First-principles data

crystal & symmetry & case & experiment & method & remark & result \\
\hline
LaYH$_6$O$_6$ & P$\bar{6}$, no. 174 & neutral oxygen interstitial, 28-atom supercell, referenced to the pure elements & - & PBEsol & - & formation energy 0.3 eV \\
GaS & R-3m & sheet, 3 layers & GaS (3-layer polytype, R-3m): band gap 2.55 eV (film, room-temperature photoluminescence) & LDA & - & calculated bandgap energy 1.6 eV \\
In$_2$GaSb$_3$ (indium gallium antimonide) & Imm2, no. 44 & (010)-oriented surface, 20.3 Å slab & - & PET-OMAD-S (machine-learned potential) & - & surface energy 0.4 J/m² \\
Zr-Ti compound ZrTi$_2$ & P6/mmm, no. 191 & (10$\bar{1}$0)-oriented surface, 16.1 Å slab & - & PBEsol & - & mean distance to the closest neighbouring atom 2.736 angstrom; slab thickness between the outermost nuclei 14.57 angstrom; shortest interatomic distance 2.574 angstrom \\
(010)-oriented ordered Hf$_{0.5}$Ti$_{0.5}$Se$_2$ surface & P2$_1$/m, no. 11 & 7.7 Å slab & - & r2SCAN & - & surface energy 0.4 J/m² \\
Ga$_2$Te$_5$ (gallium telluride) & I4/m, no. 87 & substitutional tin impurity at the gallium site, on 1 of 8 sublattice sites & - & LAK & doubtful: it includes the strain energy of another functional's geometry & substitution energy E$_{sub}$ 1.3 eV \\
Nb5Se4 & I4/m & - & - & optB88-vdW & - & density of states within about 0.4 eV of the Fermi energy 0.537 states/eV per atom \\
HfZrO4 & P21/m & (010) surface, 5.4 Å film & - & LDA & doubtful: the cell's symmetry or starting geometry may have kept it from a lower structure & calculated smallest valence-to-conduction band gap at the same k-point 2.731 eV \\
α-LiBO$_2$ & - & - & optical gap 7.56 eV (vacuum-UV transmission cutoff) & HSE06@PBE & - & calculated widest gap in the density of states around E$_F$ 7.450 eV; calculated energy gap between occupied and unoccupied states 7.450 eV \\
Nb-Co-Pb compound NbCoPb & F$\bar{4}$3m, no. 216 & (110)-oriented surface, 4.2 Å slab & - & PBE & - & calculated bandgap energy 0.0 eV \\
BeF2 & P6222 & - & - & PBE & - & calculated widest gap in the density of states around E$_F$ 8.150 eV; calculated energy gap between occupied and unoccupied states 8.150 eV \\
(100)-oriented TaNbCN surface & Pmm2, no. 25 & 7.8 Å slab & - & LDA & doubtful: it includes the strain energy of another functional's geometry & surface energy 3.2 J/m² \\